Q: What does PBE give for the (100) face of orthorhombic ordered Zr0.5Ti0.5Si (Pmn2_1) (5.6 Å film)?
A: The work function is 3.87 eV.

Q: What does r2SCAN give for the (10-10) surface of LaY (P63/mmc) (6.4 Å film)?
A: The work function is 3.09 eV.

Q: What does PBE give for the (100) surface of WMoSi4 (C2/m) (15.7 Å film)?
A: The work function is 4.48 eV.

Q: What does PBE give for the (110) face of orthorhombic Rh2CdPb3 (Fmm2) (7.5 Å film)?
A: The work function is 3.99 eV.

Q: What does vdW-DF-C09 give for the (001) surface of NbS2 (P42/mnm) (8.2 Å film)?
A: The work function is 4.63 eV.

Q: What does PBEsol give for the (110) surface of Heusler LuCu2In (Fm-3m) (6.8 Å film)?
A: The work function is 3.98 eV.

Task: estimate the PBEsol result for the (100) face of tetragonal SrAuSi3 (I4mm) (8.8 Å film).
Answer: work function 3.77 eV

Q: What does PBE give for the (100) face of orthorhombic Au3In (Pmmn) (9.4 Å film)?
A: The work function is 4.78 eV.

Task: estimate the PBEsol result for the (11-20) face of PdCoO2 delafossite (4.2 Å film).
Answer: work function 4.59 eV
As measured, PdCoO2 (R-3m) has a work function of 7.8 eV (single crystal, (0001) face, scanning tunnelling microscopy).

Q: What does PBE give for a (100) thin film of MnVO4 (about 10 Å thick ({110} on the underlying tetragonal axes), with Se for the outermost O)?
A: The work function is 5.40 eV.

Q: What does PBEsol give for a (110) thin film of VFe (about 10 Å thick) (remark: doubtful)?
A: The work function is 4.56 eV.

Task: estimate the PBEsol result for the (010) surface of FeNiB2 (P21/m) (4.5 Å film) (remark: doubtful: the k-mesh, or the interpolation on it, may be too coarse).
Answer: work function 5.31 eV